Crystal; Space group; Theory; Volume [Å³/atom]; measured
aluminum nitride; F-43m, cubic; DFT (PBEsol); 10.5; AlN (P63mc): volume = 10.43 Å³/atom (diffraction)